{"compound": "CrB-type vanadium monoboride", "system": "-2.4% uniaxial strain along [010], other dimensions held", "method": "PET-OMAD-S (machine-learned potential)", "energy relative to the unstrained cell [meV/atom]": 9.706, "uniaxial stress, positive in tension [GPa]": -15.24}
{"compound": "Mg2Si", "space_group": "Fm-3m", "system": "+1% biaxial strain in the (111) plane", "experiment": "unstrained Mg2Si (Fm-3m): volume 21.22 Å³/atom (diffraction)", "method": "SevenNet-0 (machine-learned potential)", "volume [Å³ per atom]": 21.7}